Task: estimate the r2SCAN+rVV10 result for wurtzite BeS (space group P6_3mc, #186).
Answer: E_f -1.27 eV/atom
As measured, BeS (F-43m) has a formation enthalpy of -233 kJ/mol, or -1.21 eV/atom (298 K, thermochemical tables).

Q: What does rev-vdW-DF2 give for SnPtS4 (space group P-3m1, #164)?
A: The lowest zone-center optical phonon frequency (negative if imaginary) is 30.44 cm-1.

Q: What does DFT-r2SCAN give for NbIr3 (space group P6_3/mmc, #194) (with the lattice vectors of WIr3) (remark: without LO-TO splitting)?
A: The highest phonon wavenumber at q = 0 (without LO–TO splitting) is 236 cm-1.

Task: estimate the DFT-HSE06 result for Cu2Sb-type MnAlGe (remark: doubtful).
Answer: volume 16.5 Å³/atom
Experiment gives it a volume of 15.15 Å³/atom (diffraction).

Task: estimate the rVV10 result for InBr3 (space group C2/m, #12).
Answer: E_f -1.09 eV/atom
Experiment gives InBr3 (C2/m) a formation enthalpy of -97.2 kcal/mol (298 K).

Task: estimate the HSE12s result for Ca2GaAl (space group Cmcm).
Answer: volume 25.3 Å³/atom

Task: estimate the DFT-PBEsol result for Sr2IrRuFe2Ge4 (space group C222, #21) (remark: without LO-TO splitting).
Answer: highest phonon wavenumber at q = 0 (without LO–TO splitting) 288 cm-1

Task: estimate the HSE06+D3 result for SrO4Br2 (space group Ccce) (remark: without LO-TO splitting).
Answer: highest phonon wavenumber at q = 0 (without LO–TO splitting) 787 cm-1